{"formula": "ordered Zr₀.₅Ti₀.₅O₂", "sg": "P2₁/m", "case": "under 10 GPa", "xc": "PET-OMat-S (machine-learned potential)", "V/N [Å³/atom]": 10.5}
{"formula": "ordered ZnS₀.₅Se₀.₅", "sg": "P3m1", "xc": "DFT-r2SCAN", "V/N [Å³/atom]": 21.1}
{"formula": "aurostibite (gold diantimonide)", "xc": "DFT-PBE", "lattice parameter a [Å]": 6.782, "density ρ [g/cm^3]": 9.378, "mean nearest-neighbour (NN) spacing [Å]": 2.814, "experiment": "a = 6.64 Å (C2 (pyrite type)), density 9.89 g/cm³ (pyrite type, X-ray density)"}
{"formula": "MnFeNi₆", "sg": "P4/mmm", "case": "under biaxial strain of +1.6% in the (001) plane", "xc": "MACE-MPA-0 (machine-learned potential)", "strain energy Es [meV/atom]": 4.845, "half-trace of the in-plane stress tensor (compression negative) [GPa]": 4.106}
{"formula": "NiSe₂ (nickel diselenide)", "sg": "Pa3̄", "xc": "DFT-PBEsol", "lattice parameter a [Å]": 5.833, "density ρ [g/cm^3]": 7.251, "mean nearest-neighbour (NN) spacing [Å]": 2.416, "smallest first-neighbour distance of selenium [Å]": 2.416, "longest Se bond length in the first coordination shell [Å]": 2.552, "experiment": "a = 5.96 Å (pyrite), density 6.7948 g/cm³ (300 K)"}
{"formula": "LuInO₃", "sg": "C2/m", "case": "lattice fixed to that of LuGaO₃", "xc": "DFT-PBE", "mean nearest-neighbour (NN) spacing [Å]": 2.063, "average nearest-neighbor distance at the 4-coordinate In site [Å]": 2.113}
{"formula": "Ba₂LaTaO₆", "sg": "R3̄", "case": "+4.5% (0001) biaxial strain, out-of-plane dimension fixed", "xc": "DFT-PBE", "min. optical phonon freq. at Γ (imag. as negative) [cm^-1]": 39.36}
{"formula": "AgAl₅Cu", "sg": "P6̄m2", "xc": "SevenNet-0 (machine-learned potential)", "compression modulus [GPa]": 88}
{"formula": "ordered HgS₀.₅Se₀.₅", "sg": "P3m1", "case": "under biaxial strain of -3% in the (0001) plane", "xc": "SevenNet-0 (machine-learned potential)", "V/N [Å³/atom]": 28.0}
{"formula": "NaVO₂", "sg": "C2/m", "xc": "DFT-r2SCAN", "electronic density of states near the Fermi level (within about 0.4 eV) [states/eV per atom]": 0.399, "largest atomic spin magnetic moment [μ_B]": 1.722, "experiment": "ordered moment 0.98 μB (powder, for V)"}
{"formula": "Al₆N₅Sb", "sg": "P3m1", "xc": "SevenNet-0 (machine-learned potential)", "formation energy from the elements [eV atom⁻¹]": -1.10}
{"formula": "Mg2Pb", "sg": "Fm-3m", "case": "at 4 GPa", "xc": "MS2", "V/N [Å³/atom]": 24.5, "experiment": "Mg2Pb (Fm-3m) at ambient pressure: volume 26.38 Å³/atom (293 K, diffraction)"}
{"formula": "Mg₂Si (dimagnesium silicide)", "sg": "Fm3̄m", "xc": "DFT-HSE06", "theoretical direct gap Eg,dir [eV]": 2.598, "experiment": "smallest direct gap 2.1 eV (fluorite, Γ15 to Γ1 transition, from optical spectra)"}
{"formula": "δ-titanium(III) nitride", "xc": "PET-MAD-S 1.6 (machine-learned potential)", "V/N [Å³/atom]": 9.5, "experiment": "volume 9.49 Å³/atom (diffraction)"}
{"formula": "GaAl₂As₃", "sg": "Imm2", "xc": "GFN1-xTB (tight binding)", "GH [GPa]": 28.64, "Hill Young's modulus EH [GPa]": 74.60}
{"formula": "CuCrS₂ (copper chromium disulfide)", "sg": "R3m", "xc": "DFT (LDA)", "largest atomic spin magnetic moment [μ_B]": 2.824, "experiment": "ordered moment 2.37 μB (for Cr, by neutron diffraction)"}
{"formula": "Hf3Si3N8", "sg": "R3", "xc": "SevenNet-l3i5 (machine-learned potential)", "remark": "without LO-TO splitting", "highest optical phonon frequency at Γ [cm^-1]": 851}
{"formula": "Ca₂AlBiO₆", "sg": "Fm3̄m", "case": "under 6 GPa", "xc": "PBE0@PBE", "theoretical direct gap Eg,dir [eV]": 3.482}
{"formula": "FeRu", "sg": "Pm-3m", "case": "+2% biaxial strain in the (001) plane, other dimensions held", "xc": "DFT-r2SCAN", "theoretical E_gap [eV]": 0.00}
{"formula": "Pb2SeTe", "sg": "Cm", "xc": "DFT-PBEsol", "theoretical E_gap [eV]": 0.43, "experiment": "PbSe0.5Te0.5 (alloy, Fm-3m): band gap 0.3 eV (300 K, optical gap)"}
{"formula": "10H-zinc monosulfide", "case": "under uniaxial strain of -2% in the [11̄00] direction", "xc": "PET-MAD-S 1.6 (machine-learned potential)", "strain energy Es [meV/atom]": 2.313, "axial stress under uniaxial loading (tensile positive) [GPa]": -1.865}
{"formula": "Ta₂MoCN₂", "sg": "P6̄m2", "xc": "PET-OMat-S (machine-learned potential)", "min. optical phonon freq. at Γ (imag. as negative) [cm^-1]": 117.7}
{"formula": "Hf₃SnO₈", "sg": "P2/m", "case": "under 3 GPa", "xc": "WC", "electron effective mass m* [m_0]": 0.58}
{"formula": "InGaPSb", "sg": "R3m", "xc": "SevenNet-l3i5 (machine-learned potential)", "V/N [Å³/atom]": 28.2}